[PBE] CaAs2O6 (space group #162): C33 = 141.1 GPa, C44 = 45.37 GPa, Hill-averaged Poisson ratio = 0.269, longitudinal wave velocity of the polycrystalline aggregate = 6.758 km/s, aggregate shear-wave velocity V_S = 3.797 km/s, elastic Debye temperature θ_D = 549.4 K
[PBEsol] BiGaPSb (space group #25): D_calc = 6.684 g/cm^3, average nearest-neighbor distance ⟨d_NN⟩ = 2.611 Å, cell parameter a = 4.068 Å, lattice parameter b = 5.390 Å, cell length c = 4.888 Å, mean Bi-site bond distance (CN = 4) = 2.838 Å
[PET-OMAD-S (machine-learned potential)] V10Sn3Si3 (space group P-62m), -3.6% biaxial strain in the (10-10) plane, other dimensions held: E_strain = 45.32 meV atom⁻¹, ⟨σ_∥⟩ (tension positive) = -14.91 GPa
[r²SCAN] FeCo2Ni4Au (space group #25) (remark: doubtful: it includes the strain energy of another functional's geometry): formation energy per atom = 0.02 eV per atom
[WC] CdZn5O6 (space group #156), at 16 GPa: average volume per atom = 11.4 Å3/atom
[MACE-MPA-0 (machine-learned potential)] NaCl-type aluminum arsenide: bulk modulus B_0 = 82 GPa [experiment: AlAs (F-43m): bulk modulus 74 GPa (X-ray diffraction in a diamond anvil cell)]
[PBE+D3(BJ)] GeSSe (space group P3m1): bulk modulus B_0 = 40 GPa
[optB88-vdW] Y2Bi2SbCl (space group #156): N(E) within ~0.4 eV of E_F = 0.712 states/eV per atom
[PBEsol] ordered In0.75Al0.25P (space group #121): theoretical band gap E_g = 1.18 eV [experiment: In0.75Al0.25P (alloy, P63mc): band gap 2.05 eV (nanostructure, 300 K, cathodoluminescence)]
[WC] Ti3In (space group P63/mmc), on the lattice of Ti3Al: theoretical band gap E_g = 0.00 eV
[r²SCAN] PbSi3 (space group C2/m) (remark: doubtful): N(E) within ~0.2 eV of E_F = 0.032 states/eV per atom
[MACE-MPA-0 (machine-learned potential)] Sn3Zr3N8 (space group #44): frequency of the lowest Γ-point optical mode (negative values denote imaginary frequencies) = 29.27 cm^-1
[LDA] ordered CoGe0.25Si0.75 (space group #146), -1% uniaxial strain along [11-20]: average volume per atom = 10.6 Å3/atom
[PBEsol] nickel cobalt sulfide (space group #227), +0.8% uniaxial strain along [110]: D_calc = 5.198 g/cm^3, average nearest-neighbor distance ⟨d_NN⟩ = 2.160 Å, shortest center-to-vertex distance in the S coordination polyhedron = 2.136 Å, maximum distance from S to its first-shell neighbors = 2.221 Å, mean transverse strain ε_trans = -0.268 %
[GFN1-xTB (tight binding)] Pb4CdSeTe4 (space group #160) (remark: without LO-TO splitting): highest Γ-point phonon frequency = 168 cm^-1
[r²SCAN] HfSn3S8 (space group #65), at 1.5 GPa: average volume per atom = 22.4 Å3/atom
[SevenNet-0 (machine-learned potential)] Zn2HfSiO6 (space group #146) (remark: without LO-TO splitting): highest Γ-point phonon frequency = 772 cm^-1
[LDA] Sr2TiSnO6 (space group Pmm2), at 5 GPa (remark: doubtful): electron effective mass = 0.83 m₀
[SCAN] tetragonal perovskite PbVO3: net magnetization = 0.20 μ_B/atom
[MACE-MPA-0 (machine-learned potential)] Y2PCl3 (space group #123), +1.5% biaxial strain in the (100) plane: E_strain = 5.331 meV atom⁻¹, ⟨σ_∥⟩ (tension positive) = 1.978 GPa
[PET-MAD-S 1.6 (machine-learned potential)] Ti2WRu3 (space group #65), -1.5% uniaxial strain along [100], other dimensions held: E_strain = 2.988 meV atom⁻¹, axial stress under uniaxial loading (tensile positive) = -4.367 GPa
[SCAN] AlBP2 (space group P3m1), -1% biaxial strain in the (0001) plane: hole eff. mass (directional harmonic avg.) = 0.435 m₀
[r²SCAN] ordered Ge0.5Si0.5O2 (space group #3), -1.5% uniaxial strain along [001]: electron effective mass = 0.51 m₀
[PBEsol] ordered Mg0.5Zn0.5O (space group #156), at 5 GPa (remark: without LO-TO splitting): highest Γ-point phonon frequency = 571 cm^-1
[revPBE] RuNbO4 (space group #65): density of states at the Fermi level = 0.654 states/eV per atom, spin polarization around the Fermi energy = -20.60 %, max. atomic spin moment m_s = 0.244 Bohr magnetons
[TPSS] beta-silicon nitride: theoretical band gap E_g = 4.38 eV [experiment: Si3N4 (amorphous): band gap 5.0 eV (298 K)]
[CHGNet 0.3.0 (machine-learned potential)] Ni15Al4Ge (space group #123), +0.75% shear strain between [110] and [001]: E_strain = 0.111 meV atom⁻¹, τ = 0.432 GPa
[r²SCAN] AuAgPb3 (space group #5): N(E) within ~0.2 eV of E_F = 0.412 states/eV per atom
[PBE] GeCSi2O8 (space group #143), at 10 GPa: volume change = -11.32 %
[MACE-MPA-0 (machine-learned potential)] MnHg2Ga2 (space group #69), -3.6% biaxial strain in the (001) plane (remark: not the ground state): average volume per atom = 20.6 Å3/atom
[PW91] K2AgTlI6 (space group #225), at 2 GPa: N(E) within ~0.2 eV of E_F = 0.264 states/eV per atom
[r2SCAN+D3(BJ)] TiSn2S3Se3 (space group #156), -0.8% biaxial strain in the (0001) plane: cell parameter a = 3.626 Å, cell length c = 18.16 Å, D_calc = 4.965 g/cm^3, average nearest-neighbor distance ⟨d_NN⟩ = 2.574 Å, shortest center-to-vertex distance in the Ti coordination polyhedron = 2.567 Å, maximum distance from Ti to its first-shell neighbors = 2.568 Å